First-principles data

Fe2RhCo (#65) by PBE → density of states within about 0.2 eV of the Fermi level 0.841 states/eV per atom, spin polarisation near the Fermi level -67.23 %, largest spin moment on one atom 3.007 μB
Ge3Si3N8 (C2), -1.6% biaxial strain in the (001) plane by PBE+D3(BJ) → calculated band gap 3.1 eV
LaB6 (#221) by MACE-MPA-0 (machine-learned potential) → volume 10 Å³/atom; vs experiment: volume 10.26 Å³/atom (diffraction)
Mo3SnS8 (#187) by LDA → volume 18 Å³/atom
CuPt-ordered InGaSb2 (#160), -0.75% biaxial strain parallel to (0001) by PBE → lattice constant a 4.512 Å, lattice constant c 22.39 Å, density 5.402 g/cm³, mean distance to the nearest neighbour 2.733 Å, shortest distance from Sb to its first shell of neighbours 2.690 Å, longest distance from Sb to its first shell of neighbours 2.865 Å
Na2LuCoF7 (Imma) by r²SCAN → largest spin moment on one atom 2.750 μB
Si3Ge2Sn (#44) by PBEsol → lowest optical phonon at the zone centre (negative if imaginary) 65.26 cm⁻¹
α-PbF2 (#62) by PBEsol → formation energy -2.4 eV/atom; vs experiment: formation enthalpy -666 kJ/mol (PbCl2 type)
TaNbP2 (#174) by PBE → density of states within about 0.4 eV of the Fermi level 0.410 states/eV per atom
ZrAl2 (#70) by PBE → formation energy -0.2 eV/atom; vs experiment: ZrAl2 (P63/mmc): formation enthalpy -147 kJ/mol, or -0.5079 eV/atom (298.15 K, value recommended from a review of earlier thermodynamic measurements)
HfZrS2Se2 (Pm) by GW (G0W0@PBE) → calculated smallest direct gap 1.249 eV
CoNi4Si10 (#139), uniaxial strain ε = -2% along [100] by PBEsol → volume 13 Å³/atom
Hf4Ti2SiGeO16 (#115) by MACE-MPA-0+D3(BJ) (machine-learned potential) → bulk modulus 213 GPa
LaSnAlTiO6 (#216) by SevenNet-0 (machine-learned potential) → volume 12 Å³/atom
LaYAl2O6 (#155) by MACE-MPA-0+D3(BJ) (machine-learned potential) → volume 11 Å³/atom
Cs2AgYF6 (#139) by PET-OMAD-S (machine-learned potential) → volume 19 Å³/atom
TaRhIrCo (#47) by PET-OMat-S (machine-learned potential) → volume 14 Å³/atom
BaSrCr2O6 (#225), +1% biaxial strain parallel to (001) by PBE → net magnetic moment 0.0 μB/atom
Ga3PAsSb (#44) by PET-MAD-S 1.6 (machine-learned potential) → shear modulus (Hill average) 39.78 GPa, Young's modulus (Hill average) 98.31 GPa, Poisson's ratio (Hill average) 0.236, Vickers hardness (empirical estimate) 6.008 GPa, longitudinal speed of sound in a polycrystal 4.759 km/s, transverse speed of sound in a polycrystal 2.799 km/s
TiPb2NbO6 (#25) by MACE-MPA-0 (machine-learned potential) → bulk modulus 76 GPa
Hg2SeTe (R3m), on the lattice of Cd2SeTe by SevenNet-l3i5 (machine-learned potential) → lowest optical phonon at the zone centre (negative if imaginary) 17.76 cm⁻¹
InAlN2 (#166) by PET-OMat-S (machine-learned potential) → elastic constant C44 104.5 GPa, Poisson's ratio (Hill average) 0.241, longitudinal speed of sound in a polycrystal 7.256 km/s, transverse speed of sound in a polycrystal 4.239 km/s, elastic Debye temperature 635.2 K
arsenopyrite-type RuSbS by PBE → hole mass (harmonic mean over directions) 0.598 m_e
Ba2SrZrTi2O9 (#65) by PBE+rVV10L → mean electron effective mass 0.66 m_e